| Compound | Symmetry | Case | Method | Remark | Result | observed |
|---|---|---|---|---|---|---|
| Ca4NSbTe | Cmcm, no. 63 | - | r2SCAN meta-GGA | - | ΔHf -1.5 eV atom⁻¹ | - |
| K3Sc3Se2STe3 | Cm, no. 8 | +1.6% [100] uniaxial strain | r2SCAN+SOC | - | cell volume per atom 29 Å³ per atom | - |
| CaYNi2 | P4/mmm | - | PET-OMat-S (machine-learned potential) | - | ΔHf -0.2 eV atom⁻¹ | - |
| fluorite cadmium fluoride | - | - | r2SCAN meta-GGA | doubtful | average lattice thermal conductivity at 300 K 4.536 W m⁻¹ K⁻¹; κl,avg (300 K, no isotope scattering) 4.550 W m⁻¹ K⁻¹ | thermal conductivity = 4.3 W/(m K) (300 K) |
| NaCaBi | F-43m | - | r2SCAN meta-GGA | - | effective mass of electrons 0.15 m0 | - |
| Zn2CdSe3 | Cmc21, no. 36 | - | r2SCAN+D4 | - | CdSe–ZnSe mixing energy (P63mc endmembers as reference) 2.197 meV per atom | - |
| Hf2N2S | P-3m1, no. 164 | - | r2SCAN meta-GGA | - | energy per atom referenced to the P63/mmc structure 15.17 meV per atom | - |
| Zn7Se2Te5 | C2/m | - | DFT (PBEsol) | - | ΔHf -0.2 eV atom⁻¹ | - |
| PbB2GeO6 | R-3, no. 148 | - | r2SCAN+rVV10 | - | calculated VBM–CBM gap 4.5 eV | - |
| AlB2-type ScB2 | P6/mmm | - | DFT (PBEsol) | - | mean density of states in a window of roughly ±0.4 eV centred on EF 0.295 states/eV per atom; unscreened plasma energy averaged over polarisation directions 5.684 eV; ab-plane unscreened plasma frequency 5.814 eV; free-carrier plasma energy in the c direction 5.413 eV; (ρλ)_avg over directions 9.611 10⁻¹⁶ Ω m²; ρλ figure of merit for basal-plane transport 9.089 10⁻¹⁶ Ω m² | - |
| AuCuIn2S4 | I-4 | - | r2SCAN+D3(BJ) | doubtful: the gap is so narrow that the bands may be crossed or inverted | calculated minimum direct band gap 0.110 eV | - |
| Ti5W4 | P-3m1 | - | PET-MAD-S 1.6 (machine-learned potential) | - | incompressibility 165 GPa | - |
| WPtAu | I4mm, no. 107 | - | HSEsol | - | cell volume per atom 16 Å³ per atom | - |
| VIr2Rh | P4/mmm | +2% biaxial strain in the (110) plane | r2SCAN meta-GGA | - | a-axis length 3.828 Å; unit-cell edge length c 3.850 Å; density ρ 15.85 g/cm3; average distance from each atom to its closest neighbor 2.667 Å; smallest first-neighbour distance of vanadium 2.667 Å; maximum first-shell bond length around vanadium 2.747 Å | - |
| Ga3AlAs2Sb2 | Pmm2 | - | r2SCAN meta-GGA | - | a-axis length 4.181 Å; b lattice parameter 4.182 Å; unit-cell edge length c 11.81 Å; density ρ 5.063 g/cm3; average distance from each atom to its closest neighbor 2.529 Å | - |
| SeS3 | P1 | - | MACE-MPA-0+D3(BJ) (machine-learned potential) | - | cell volume per atom 28 Å³ per atom | - |
| NbIrCo2 | P4/mmm | +1.6% biaxial strain in the (110) plane | HSEsol | without LO-TO splitting | ω_max(Γ) 267 1/cm | - |
| Hg4SSeTe2 | Amm2 | - | mBEEF | - | ΔHf -0.2 eV atom⁻¹ | - |
| Ba2AlSi | Amm2, no. 38 | - | r2SCAN meta-GGA | - | cell volume per atom 35 Å³ per atom | - |
| CuAuCdGeS3Te | P1, no. 1 | at 1 gigapascals | HSEsol | - | calculated VBM–CBM gap 0.8 eV | - |
| YNi2Al | P63/mmc, no. 194 | - | PBEsol+SOC | - | mean density of states in a window of roughly ±0.2 eV centred on EF 0.569 states/eV per atom | - |
| ZrNbCGa | P-3m1 | - | SG4 | - | cell volume per atom 15 Å³ per atom | - |
| ZrTeHCl | R3m, no. 160 | - | DD-RSH-CAM | - | calculated VBM–CBM gap 2.4 eV | - |
| BaTiN2 | I-42d, no. 122 | - | mBEEF | - | cell volume per atom 17 Å³ per atom | - |